DFT results

- VWN2 in P-62m, No. 189: revTPSS computed band gap 0.00 eV
- CaCdHgF6 in Imm2: r2SCAN meta-GGA computed band gap 3.19 eV
- yttrium oxytelluride in I4/mmm, No. 139, at 5 GPa: DD-RSH-CAM computed band gap 1.93 eV
- tin telluride in R-3m, No. 166, +0.75% biaxial strain in the (0001) plane: r²SCAN+rVV10 computed band gap 0.00 eV; vs measured: unstrained SnTe (NaCl type, Fm-3m): band gap 0.18 eV (at L)
- rutile SnO2 in P42/mnm, +2.4% uniaxial strain along [100], other dimensions held: HSE06 hybrid DFT computed band gap 2.62 eV; vs measured: unstrained SnO2 (P42/mnm): band gap 3.6 eV (300 K, optical)
- CaTl2Br4 in C2/m, No. 12: DD-r²SCANH computed band gap 5.28 eV
- LiIrSe2 in R-3m, +1.5% biaxial strain in the (11-20) plane: DFT-LDA computed band gap 0.61 eV
- InGa3P2Sb2 in P-4m2, No. 115: r²SCANh computed band gap 0.82 eV
- MgHg2ZnO4 in Cm: HSE06 hybrid DFT computed band gap 0.64 eV
- MgCd4Te5 in R3m, +2.25% uniaxial strain along [1-100]: HSEsol+SOC computed band gap 1.25 eV
- aluminum nitride in R3m, No. 160, +1.6% uniaxial strain along [0001]: DSH computed band gap 6.27 eV; vs measured: unstrained AlN (phase not stated): band gap 6.2 eV (extrapolated to 0 K, Varshni fit)
- zinc-blende MgSe in F-43m, +3.6% shear strain between [001] and [110]: GGA-PBEsol computed band gap 2.39 eV; vs measured: unstrained MgSe (zinc blende, F-43m): band gap 4.05 eV (300 K)
- KNa2ZnH5 in Immm: HSE06 hybrid DFT computed band gap 1.91 eV
- PtS2Cl2 in C2/m, No. 12: DD-PBE0 computed band gap 1.33 eV
- solid hydrogen peroxide (HO), at 6 GPa: rVV10 computed band gap 4.39 eV
- Nb2WAl in P4/mmm, No. 123: rMS-RPBEl computed band gap 0.00 eV
- lithium zinc antimonide in F-43m, No. 216: AM05 computed band gap 0.78 eV
- PdPtIn2 in Fm-3m: HSE06 hybrid DFT computed band gap 0.00 eV
- CsGeSbBr6 in P312: mTASK computed band gap 3.85 eV
- Sn2Ge2SSe3 in Pm, No. 6: GW (G₀W₀@r²SCAN) computed band gap 1.14 eV
- BaMg2Sb2 in P-3m1, No. 164: GGA-PBEsol computed band gap 0.79 eV
- SnGe3 in R-3m: HSE06 hybrid DFT computed band gap 0.00 eV
- ordered Cd0.4Zn0.6Te in I-4m2, No. 119: GGA-PBEsol computed band gap 0.90 eV; vs measured: Cd0.4Zn0.6Te (alloy, zincblende, F-43m): optical gap 1.7 eV (film, direct, thermally evaporated, annealed at 400 C in Ar, UV-VIS-NIR spectroscopy)
- Ba2HfZrO6 in Fm-3m: r2SCAN meta-GGA computed band gap 3.91 eV
- rhombohedral aluminum carbide: HSE06 hybrid DFT computed band gap 2.18 eV; vs measured: band gap 3.0 eV (approximate value)
- MgHgZn3S5 in R3m, No. 160, on the lattice of CdHgZn3S5: DD-r²SCANH+SOC computed band gap 2.39 eV
- Nb2CN in Pmmn, No. 59: HSE06 hybrid DFT computed band gap 0.00 eV
- NbVWSi6 in Fmm2, No. 42: GGA-PBEsol computed band gap 0.00 eV
- Mg3Zn3S5Se in P3m1, No. 156: B1WC computed band gap 2.93 eV
- SrAu2Ge2 in I4/mmm: WC computed band gap 0.00 eV
- Li2InAlSeS3 in P1, No. 1, +1.6% biaxial strain in the (001) plane, other dimensions held: HSE06 hybrid DFT computed band gap 3.69 eV
- HfCu3S4 in P-43m, No. 215: AM05 computed band gap 0.00 eV